Within perturbation theory (r2SCAN), CuGaSiSe4 (I-4) is found to have an AMSET input high-frequency relative permittivity of 7.5.

Within r2SCAN, BeCd<sub>3</sub>S<sub>4</sub> (I-42m) is found to have a fraction of the positive contribution to thermal expansion canceled by modes with negative Grüneisen parameters at 300 K (r2SCAN) of 18 %, an orientationally averaged coefficient of linear thermal expansion α<sub>L</sub> at 300 K from fully quasiharmonic r²SCAN calculations of 6.2 ppm/K and an absolute deviation of the average CLTE at 300 K from 17 × 10⁻⁶/K, calculated with r²SCAN of 10.99 ppm/K.

Ba2CuO2Cl (R-3m) was studied in HSE06, where its total magnetic moment per atom equals 0.00 Bohr magnetons per atom.

CaFeOSe (Pnma) was studied in r2SCAN, where its max. atomic moment equals 3.03 Bohr magnetons, its magnetic polarization J equals 0.00 T and its energy of the lowest non-ferromagnetic order relative to the ferromagnetic state equals -123 meV per magnetic atom. Measurements on CaFeOSe (Cmc21) find an ordered moment of 3.52 μB (for Fe, 5 K, powder neutron diffraction).